Computed values

RbAg5S3 [P4/nbm] by DFT-HSE06 -> computed bandgap energy 0.35 eV
Na5Co3O8 [#1] by r2SCAN+U -> theoretical density 4.16 g/cm³, formation energy ΔEcp relative to the most competing phases 105 meV atom⁻¹
CuMoF4 [#109] by r2SCAN+U -> maximum magnetic moment on an individual atom 1.74 μB, volume magnetization μ0M 0.00 T, energetic preference for ferromagnetism over the lowest-lying alternative ordering -7 meV per magnetic atom
ScIr3B [#221] by DFT-r2SCAN -> theoretical density 15.05 g/cm³, formation energy ΔEcp relative to the most competing phases 92 meV atom⁻¹, cohesive energy 7.02 eV atom⁻¹, DOS at EF 0.42 per eV per atom
LuTi2Se4 [#12], double counting: fixed, kelvin: 600 by PBEsol+DMFT at 600 K with a fixed double counting, paramagnetic -> Eg (DMFT, paramagnetic) 0.0 eV, DMFT quasiparticle mass enhancement m*/mb 1.8, coefficient of the T-linear electronic heat capacity per formula unit in DMFT 26.2 mJ/(mol K²), largest long-lived local moment along one axis in paramagnetic DMFT 0.7 μB, largest instantaneous local magnetic moment along one axis from DMFT 1.68 μB
Li9BeGe2 [#191] by DFT-r2SCAN -> theoretical density 2.05 g/cm³, formation energy ΔEcp relative to the most competing phases 72 meV atom⁻¹, cohesive energy 2.36 eV atom⁻¹, DOS at EF 0.19 per eV per atom
HP-clinoenstatite magnesium metasilicate by DFT-HSE06 -> V/N 10.2 Å^3/atom [experiment: MgSiO3 (Pbca): volume 10.39 Å³/atom (diffraction)]
YZn2 [Imma] by DFT-PBE -> theoretical density 6.04 g/cm³, cohesive energy 2.55 eV atom⁻¹, DOS at EF 0.63 per eV per atom